Sr2ZrNbO6 [P4/mmm, #123] / DFT (PBE) / elastic constant C33: 317.7 GPa / elastic constant C44: 63.16 GPa
SrAu5 [P6/mmm, #191] / vdW-DF2 / volume: 24.5 Å³/atom [measured: volume 21.10 Å³/atom (diffraction)]
Ba2TiNbO6 [P4/mmm], +2% uniaxial strain along [100] / DFT (PBE) / density of states at the Fermi level: 0.221 states/eV per atom / energy relative to the unstrained cell: 3.822 meV/atom / uniaxial stress, positive in tension: 4.563 GPa
Ge2ZrTiO6 [P4mm, #99] / DFT (r2SCAN) / formation energy: -2.38 eV/atom